We ran r²SCAN+rVV10 on Ca<sub>2</sub>NiSi (R3m) (remark: metallic, and in good metals electrons carry most of the heat) and found that its Pugh's ductility index (B/G) is 2.26, its longitudinal speed of sound is 4.53 km s⁻¹, its shear wave velocity is 2.39 km s⁻¹, its v<sub>m</sub> is 2.67 km s⁻¹, its T<sub>D</sub> is 268 K and its κ<sub>L</sub>,min is 0.59 W m-1 K-1.

We ran r2SCAN on NaScP<sub>2</sub>O<sub>7</sub> (sodium scandium diphosphate) (P2<sub>1</sub>/c) and found that its Pugh's ductility index (B/G) is 1.77, its longitudinal speed of sound is 6.15 km s⁻¹, its shear wave velocity is 3.49 km s⁻¹, its v<sub>m</sub> is 3.88 km s⁻¹, its T<sub>D</sub> is 493 K and its κ<sub>L</sub>,min is 1.3 W m-1 K-1.

We ran r²SCAN+U on Rh2O3(II)-type ferric oxide and found that its Pugh's ductility index (B/G) is 2.24, its longitudinal speed of sound is 7.98 km s⁻¹, its shear wave velocity is 4.22 km s⁻¹, its v<sub>m</sub> is 4.72 km s⁻¹, its T<sub>D</sub> is 655 K and its κ<sub>L</sub>,min is 2.0 W m-1 K-1. When Fe2O3 (R-3c) is measured, the longitudinal speed of sound is 7.91 km/s (298 K) and the transverse speed of sound is 4.16 km/s (298 K). When Fe2O3 (hematite, R-3c) is measured, the Debye temperature is 641 K (polycrystal, 298 K, from elastic constants).

When CaIr2Sb2 (P4/nmm) is calculated with r2SCAN (remark: metallic, and in good metals electrons carry most of the heat), the Pugh's ductility index (B/G) is 4.06, the longitudinal speed of sound is 4.03 km s⁻¹, the shear wave velocity is 1.74 km s⁻¹, the v<sub>m</sub> is 1.96 km s⁻¹, the T<sub>D</sub> is 211 K and the κ<sub>L</sub>,min is 0.54 W m-1 K-1.

We ran r2SCAN on NaS<sub>2</sub>Tl (R-3m) and found that its Pugh's ductility index (B/G) is 2.26, its longitudinal speed of sound is 3.66 km s⁻¹, its shear wave velocity is 1.93 km s⁻¹, its v<sub>m</sub> is 2.16 km s⁻¹, its T<sub>D</sub> is 229 K and its κ<sub>L</sub>,min is 0.53 W m-1 K-1.

When YCo2GeC (Cmcm) is calculated with r2SCAN (remark: metallic, and in good metals electrons carry most of the heat), the Pugh's ductility index (B/G) is 1.76, the longitudinal speed of sound is 6.11 km s⁻¹, the shear wave velocity is 3.48 km s⁻¹, the v<sub>m</sub> is 3.86 km s⁻¹, the T<sub>D</sub> is 483 K and the κ<sub>L</sub>,min is 1.3 W m-1 K-1.

We ran r2SCAN on AgCrSe<sub>2</sub> (silver chromium diselenide) (R-3m) and found that its Pugh's ductility index (B/G) is 4.01, its longitudinal speed of sound is 3.80 km s⁻¹, its shear wave velocity is 1.65 km s⁻¹, its v<sub>m</sub> is 1.86 km s⁻¹, its T<sub>D</sub> is 195 K and its κ<sub>L</sub>,min is 0.49 W m-1 K-1. Measurements on AgCrSe2 (R3m) find a longitudinal speed of sound of 3.651 km/s (295 K, ultrasonic pulse-echo), a transverse speed of sound of 1.783 km/s (295 K, ultrasonic pulse-echo), a mean speed of sound of 2.003 km/s (295 K, Debye average of pulse-echo speeds of sound) and a Debye temperature of 172 K (polycrystal, from elastic constants, from pulse-echo speeds of sound at room temperature).

We ran r2SCAN on CaMgP<sub>2</sub>Pt<sub>2</sub> (Pmc2<sub>1</sub>) (remark: metallic, and in good metals electrons carry most of the heat) and found that its Pugh's ductility index (B/G) is 2.70, its longitudinal speed of sound is 4.58 km s⁻¹, its shear wave velocity is 2.28 km s⁻¹, its v<sub>m</sub> is 2.56 km s⁻¹, its T<sub>D</sub> is 289 K and its κ<sub>L</sub>,min is 0.73 W m-1 K-1.